Computed values

PBE run on Ba3BPO3 [P63/mmc] finished: enthalpy of formation = -2.24 eV/atom
PBE run on orthorhombic Se4 V1 W1 [Cmmm] finished: mean density of states in a window of roughly ±0.2 eV centred on E_F = 0.856 states/eV per atom, near-E_F spin polarization = 13.11 %, maximum spin magnetic moment on a single atom = 0.751 Bohr magnetons
PBE0@PBE run on orthorhombic Cs1 Hg1 Sb1 Se3 [Cmc2₁], (100) plane strained biaxially by -1% finished: computed E_g = 2.22 eV; vs experiment: unstrained Cs1 Hg1 Sb1 Se3 (orthorhombic): band gap = 1.65 eV
GLLB-SC run on monoclinic In1 N3 Sc2 [C2/m], applied [010]–[001] shear of +1.8% finished: computed E_g = 3.26 eV
r2SCAN run on Ca3La3CdPb [R-3m] finished: mean density of states in a window of roughly ±0.2 eV centred on E_F = 0.988 states/eV per atom
r2SCAN run on orthorhombic Al2 Nb1 O8 Ta1 [Pnc2], (100) plane strained biaxially by -0.75% finished: energy difference ΔE with respect to the unstrained lattice = 1.732 meV/atom, average in-plane stress (σ_xx + σ_yy)/2 (tensile > 0) = -3.442 GPa
PBE run on Bi1 Cl3, freestanding sheet, +1.2% in-plane biaxial strain finished: electron affinity (EA) = 4.05 eV
vdW-DF-C09 run on Al2NP [Amm2] finished: mean density of states in a window of roughly ±0.4 eV centred on E_F = 0.056 states/eV per atom
HSE06@PBE run on S4 Se2 W3, freestanding sheet, +1.2% in-plane biaxial strain finished: computed E_g = 2.02 eV
PBE run on SrMnO3 [Pm-3m] (remark: not the ground state) finished: bulk modulus B_0 = 163 GPa; vs experiment: SrMnO3 (4-layer polytype, P63/mmc): bulk modulus = 115.6 GPa (powder, synchrotron XRD in diamond anvil cell)
r2SCAN run on cubic Co1 Hf4 Ir3 Sb4 [P-43m] finished: a-axis lattice constant = 6.232 Å, mass density = 12.60 g/cm³, mean distance to the closest neighbouring atom = 2.661 Å, smallest first-neighbour distance of iridium = 2.711 Å, largest Ir–ligand distance in the first coordination shell = 2.722 Å
PBE+SOC run on Ba2ZrTiO6 [P4/mmm], -1% uniaxial strain along [110] finished: computed E_g = 2.31 eV; vs experiment: unstrained Ba2ZrTiO6 (alloy, Pm-3m): band gap = 3.3 eV (diffuse reflectance)
MACE-MPA-0 (machine-learned potential) run on cubic Mg4 N4 V1 [P-43m], (001) plane strained biaxially by +1.2% finished: energy difference ΔE with respect to the unstrained lattice = 3.022 meV/atom, average in-plane stress (σ_xx + σ_yy)/2 (tensile > 0) = 3.229 GPa
r2SCAN run on monoclinic O4 Ta1 Y1 [C2/m] (remark: doubtful: it includes the strain energy of another functional's geometry) finished: enthalpy of formation = -3.50 eV/atom; vs experiment: O4 Ta1 Y1 (M' monoclinic, P2/c): formation enthalpy = -2067 kJ/mol, or -3.571 eV/atom (powder, 298 K, oxide melt solution calorimetry with literature oxide enthalpies)
SCAN run on monoclinic La3 O6 Y1 [Pm], (001) plane strained biaxially by -0.5% (remark: doubtful) finished: harmonic average of the effective mass of holes over crystal directions = 1.760 m0
PBE run on InSb [Pmmn], -2% uniaxial strain along [010] (remark: doubtful) finished: energy difference ΔE with respect to the unstrained lattice = 1.890 meV/atom
PBEsol run on rhombohedral Mo3 W2 [R-3m], at a pressure of 2.5 GPa finished: volume change = -0.900 %
PBE run on Al finished: mean density of states in a window of roughly ±0.2 eV centred on E_F = 0.388 states/eV per atom, average v_F = 14.99 10⁵ m/s
r2SCANh run on orthorhombic O6 Pb1 Sr1 Ti2 [Imm2] finished: computed E_g = 3.23 eV; vs experiment: Pb0.5Sr0.5TiO3 (alloy): optical gap = 3.55 eV (film)
PBE run on monoclinic Ge1 Pd2 Pt2 Si3 [Pm], (001) plane strained biaxially by +1% finished: atomic volume = 15.8 A^3/atom
LDA run on 2H-MoTe₂ [P6₃/mmc] finished: harmonic average of the effective mass of holes over crystal directions = 1.528 m0
LDA run on hexagonal C3 Ga3 Sc1 [P-6m2] finished: mean density of states in a window of roughly ±0.2 eV centred on E_F = 0.551 states/eV per atom
GFN1-xTB (tight binding) run on trigonal As1 Ga2 P1 [P3m1] finished: atomic volume = 23.2 A^3/atom
r2SCAN run on Fe1 H2 O2, freestanding sheet, +1% in-plane biaxial strain (remark: without LO-TO splitting) finished: maximum zone-center phonon frequency (no LO-TO splitting) = 3853 cm^-1
PBEsol run on β-Co, AFM, alternating (001) planes finished: atomic volume = 9.9 A^3/atom; vs experiment: Co (Fm-3m): volume = 11.17 Å³/atom (diffraction)
PBE+D3(BJ) run on CdCl2 [R-3m], +3% biaxial strain in the (0001) plane finished: a-axis lattice constant = 3.973 Å, lattice parameter c = 16.93 Å, mass density = 3.946 g/cm³, mean distance to the closest neighbouring atom = 2.679 Å, smallest first-neighbour distance of chlorine = 2.679 Å, largest Cl–ligand distance in the first coordination shell = 2.679 Å; vs experiment: unstrained CdCl2 (CdCl2 type, R-3m): a = 3.85, c = 17.46 Å; unstrained CdCl2 (R-3m): density = 4.08 g/cm³
HSE06@PBE run on In1 Se1, freestanding sheet, -0.75% in-plane biaxial strain finished: electron affinity (EA) = 4.27 eV
PET-OMat-S (machine-learned potential) run on Fe2PCl, sheet, +0.5% uniaxial strain along a shortest lattice vector finished: energy difference ΔE with respect to the unstrained lattice = 0.016 meV/atom, 2D uniaxial stress σ (positive in tension) = 0.057 N/m
PBE run on trigonal Ba3 Cd1 O9 Ta2 [P-3m1], +1.5% biaxial strain parallel to (0001), zero out-of-plane strain finished: mean distance to the closest neighbouring atom = 2.215 Å, smallest first-neighbour distance of barium = 2.964 Å, largest Ba–ligand distance in the first coordination shell = 3.065 Å
PBE run on F1 N1 Pb1 Sn1, freestanding sheet, +1.2% in-plane biaxial strain (remark: doubtful) finished: ionization potential (IP) = 4.93 eV
GFN1-xTB (tight binding) run on monoclinic Al1 As6 Ga5 [Cm] (remark: without LO-TO splitting) finished: maximum zone-center phonon frequency (no LO-TO splitting) = 322 cm^-1
LDA run on trigonal Cu1 Ge2 O5 Sn1 [P3m1], (0001) plane strained biaxially by +1.5% finished: total magnetic moment per atom = 0.04 μB/atom